First-principles data

ordered Hf0.25Zr0.25Ti0.5O2 (space group P2, No. 3) / vdW-DF-cx / mean atomic volume 11 Å^3/atom
GaNO4 (space group I-4, No. 82), (100) facet, 4.5 Å thick film / PBEsol / specific surface energy -0.6 J/m^2
rock-salt rubidium fluoride (space group Fm-3m, No. 225), (001) facet, 11.2 Å thick film / SevenNet-l3i5 (machine-learned potential) / specific surface energy 0.2 J/m^2
Zr2NbCN2 (space group Imm2), O substituting for N (site 1 of 2), 10% O / r²SCAN+rVV10 / N(E) within ~0.4 eV of E_F 0.331 states/eV per atom
In3As2Sb (space group I-4m2, No. 119), (100) facet, 8.9 Å thick film / PW91 / computed energy band gap 0.8 eV
PdNiGeSi (space group Pmn21, No. 31), (010) facet, 5.7 Å thick film / r2SCAN / N(E) within ~0.2 eV of E_F 0.487 states/eV per atom
face-centered cubic protactinium, Ta substitutional (Ta_Pa), 1 out of 27 / r2SCAN / N(E) within ~0.4 eV of E_F 1.732 states/eV per atom
KLaTi2O6 (space group I-42m, No. 121), (100) facet, 5.5 Å thick film / PBEsol / specific surface energy 0.8 J/m^2
rock-salt sodium fluoride (space group Fm-3m, No. 225), (001) facet, 9.3 Å thick film / HSE06@PBE / computed energy band gap 7.7 eV [measured: bulk NaF (Fm-3m): band gap = 11.5 eV (approximate)]
ordered W0.25Mo0.75S0.25Se1.75 (space group Cm, No. 8) / optB86b-vdW / computed smallest direct gap 1.347 eV
In2PO5 (space group P-1, No. 2) / MACE-MPA-0 (machine-learned potential) / E_form -2.0 eV per atom
LiNbO3 (lithium niobate) (space group C2/m, No. 12) / PBE / m_h* (harmonic average over directions) 1.456 m_e
Ti4HgPbC2 (space group P-6m2, No. 187) / PET-OMAD-S (machine-learned potential) / E_form -0.7 eV per atom
fluorite-type Al2Cu / r2SCAN / unit-cell parameter a 5.733 Å
C (carbon) (space group Fd-3m, No. 227), (111) facet, H-terminated 10.3 Å slab / r²SCAN+rVV10 / ionization energy 3.6 eV
pyrite-type magnesium ditelluride (space group Pa-3, No. 205), (111) facet, 12.3 Å thick film / revPBE+D3(BJ) (remark: doubtful: it includes the strain energy of another functional's geometry) / specific surface energy 1.1 J/m^2
half-Heusler ZrCoSb, (110) facet, 4.3 Å thick film / r2SCAN / EA 3.6 eV
In2AlGaO6 (space group R3) / PBEsol (remark: doubtful) / m_h* (harmonic average over directions) 2.748 m_e
ordered Hf0.5Ti0.5Si (space group P21/m, No. 11) / LDA / N(E) within ~0.2 eV of E_F 0.287 states/eV per atom
NbC (niobium carbide) (space group P63/mmc, No. 194) / r2SCAN / mean atomic volume 11 Å^3/atom [measured: NbC (Fm-3m): volume = 11.16 Å³/atom (diffraction)]
demicheleite-(Cl) (bismuth sulfochloride) (space group Pnma, No. 62), neutral S self-interstitial (S_i), vs. pure elements, 24 atoms/cell / TPSS (remark: doubtful: it includes the strain energy of another functional's geometry) / formation enthalpy 1.9 eV
ordered Ge1.5Sn1.5N4 (space group P-6, No. 174) / rev-vdW-DF2 / E_form 0.2 eV per atom
2H-tin disulfide (space group P-3m1, No. 164) / PBEsol+D3(BJ) / mean atomic volume 21 Å^3/atom
TaTiSi2 (space group Cmmm, No. 65) / r²SCAN+SOC / N(E) within ~0.2 eV of E_F 0.463 states/eV per atom
alpha-quartz GeO2 (space group P3121), (0001) surface, 7.6 Å film / revTPSS (remark: doubtful: it includes the strain energy of another functional's geometry) / specific surface energy 0.8 J/m^2
InGa3Se3S (space group P3m1), Pb substituting for In, under +2% of biaxial strain in the (0001) plane (on the ordered crystal's own axes), 1 in 4 / r²SCAN+rVV10 (remark: doubtful: the moment doesn't fit the electron count, so bands are partly filled on this k-mesh) / net μ_spin per cell 0.683 Bohr magnetons / largest on-site spin moment 0.112 Bohr magnetons
AuI (gold(I) iodide) (space group P42/ncm, No. 138), free-standing 2D crystal, layer count 2 / HSEsol / computed smallest direct gap 2.642 eV
CaSi2, (11-20) film, about 8 Å thick / PBE / work function Φ 3.8 eV
GaN (gallium nitride), Zn substituting for Ga (Zn_Ga), 25% Zn-doped / PBE / unit-cell parameter a 3.213 Å / length of lattice vector c 5.317 Å / doped-site bond distance d_avg, averaged over the 4 nearest neighbours 2.013 Å / per-atom volume change ΔV/V_0 1.004 %
TiPd4Te6Se4 (space group P3m1), I substituting for Te (site 1 of 6), 16.7% I / r²SCAN+rVV10 / N(E) within ~0.4 eV of E_F 0.528 states/eV per atom
Zn2Cd3SSe2Te2 (space group Cm) / Stillinger-Weber (force field) / bulk modulus B_0 58 GPa
TiVN2 (space group P4/mmm, No. 123), (110) facet, 10.3 Å thick film / PBEsol / N(E) within ~0.2 eV of E_F 0.676 states/eV per atom